DFT results

When Cd<sub>2</sub>Zr<sub>2</sub>P<sub>3</sub>Cl<sub>3</sub> [C2/m, monoclinic] (+1% axial strain in the [001] direction) is calculated with PBE+D3(BJ), the calculated smallest direct gap is 0.811 eV.
We ran HSE06@PBE on SnBr<sub>2</sub> [Pnma, orthorhombic] (biaxially strained by -2.4% in the (001) plane) and found that its calculated smallest direct gap is 3.014 eV. As measured, unstrained SnBr2 (Pnma) has a band gap of 3.5 eV (single crystal, 300 K, optical absorption).